Calculated properties

According to PET-MAD-S 1.6 (machine-learned potential), monoclinic Cs$_5$HF$_4$ in C2/m has a Voigt–Reuss–Hill shear modulus of 11.00 GPa, a VRH Young's modulus of 28.00 GPa, a Poisson's ratio (Voigt–Reuss–Hill average) of 0.273, an aggregate compressional wave velocity V$_P$ of 2.825 km/s, a transverse elastic wave velocity in the polycrystal of 1.578 km/s and a Debye temperature derived from elastic moduli of 172.5 K.
According to HSE06 hybrid DFT, hexagonal Sr$_3$Sb$_2$P in P$\bar{6}$2m (remark: doubtful: it includes the strain energy of another functional's geometry) has a ΔH$_f$ of -1.09 eV/atom.
At the vdW-DF2 level, Cd4ZnS5 in R3m (+0.8% biaxial strain in the (0001) plane) shows an average electron effective mass of 0.13 m_0.
At the HSE12 level, cubic ScNiZnAl in F$\bar{4}$3m shows a wavenumber of the lowest-lying optical phonon at the Brillouin zone centre (negative if imaginary) of 104.0 cm⁻¹.
At the rigid-ion Morse (force field) level, orthorhombic Sc$_2$TiO$_5$ in Cmcm shows a Voigt–Reuss–Hill shear modulus of 70.68 GPa, a VRH Young's modulus of 187.1 GPa, a Poisson's ratio (Voigt–Reuss–Hill average) of 0.324, an aggregate compressional wave velocity V$_P$ of 8.734 km/s, a transverse elastic wave velocity in the polycrystal of 4.460 km/s and a Debye temperature derived from elastic moduli of 637.3 K.
At the DFT-LDA level, monoclinic Bi$_3$Sb$_2$Se$_2$ in C2/m (remark: doubtful: it includes the strain energy of another functional's geometry) shows a ΔH$_f$ of -0.08 eV/atom.
At the PET-OMat-S (machine-learned potential) level, cubic HfFe$_4$Pd in F$\bar{4}$3m shows an aggregate compressional wave velocity V$_P$ of 4.717 km/s, a transverse elastic wave velocity in the polycrystal of 2.730 km/s and a Debye temperature derived from elastic moduli of 379.0 K.
According to DFT (PBEsol), orthorhombic CsUCuSe$_3$ in Cmcm (+0.5% biaxial strain in the (100) plane) has a maximum first-shell bond length around uranium of 2.809 angstrom and a lattice strain Δd/d$_0$ of the (100) planes of -0.179 %.
When unstrained Bi2WO6 (C2/m) is measured, the volume is 14.40 Å³/atom (diffraction). At the DFT (PBEsol) level, monoclinic Bi$_2$WO$_6$ in C2/m (-3% biaxial strain in the (100) plane) shows a volume of 13.4 Å³/atom.
At the DFT-LDA level, monoclinic C$_{38}$H$_{22}$ in P2$_1$/c shows a calculated smallest valence-to-conduction band gap at the same k-point of 1.354 eV.
As measured, unstrained MoO3 (Pnma) has an optical gap of 3.05 eV. At the HSE06 hybrid DFT level, MoO3-II in P21/m (-0.5% biaxial strain in the (001) plane) shows a calculated bandgap of 3.11 eV.
At the rev-vdW-DF2 level, monoclinic CdGe$_2$O$_2$Cl$_2$ in C2/m shows a directional harmonic mean hole mass ⟨1/m$_h$*⟩⁻¹ of 1.877 m_0.